Computed values

crystal  space group  case  theory  remark  result  lab value
CaMgS₂  Cmcm, orthorhombic  -  PET-OMAD-S+D3(BJ) (machine-learned potential)  -  mean atomic volume 21 Å3/atom  -
Co2Al2Si  P-3m1  +2% uniaxial strain along [0001], other dimensions held  GGA-PBEsol  without LO-TO splitting  maximum zone-center phonon frequency (no LO-TO splitting) 382 cm^-1  -
ordered In₀.₂Ga₀.₈P₀.₄As₀.₆  R3m, rhombohedral  -  r²SCAN  without LO-TO splitting  maximum zone-center phonon frequency (no LO-TO splitting) 374 cm^-1  -
CdSnF6  Fm-3m  at 16 GPa  rSCAN  -  mean atomic volume 16 Å3/atom  CdSnF6 (R-3) at ambient pressure: volume 15.06 Å³/atom (diffraction)
PtNi2  Cmcm  -  EAM (force field)  -  mean atomic volume 12 Å3/atom  -
CuAgGa₂Se₂Te₂  P1, triclinic  -  PET-OMat-S (machine-learned potential)  -  bulk modulus B0 48 GPa  -
Sc₂Ni₃Rh₃B₄  Cmmm, orthorhombic  -  HSE  -  computed bandgap energy 0.0 eV  -
TiNbMo₆  P4/mmm, tetragonal  -  LDA (VWN)  -  density of states within about 0.2 eV of the Fermi energy 0.611 states/eV per atom  -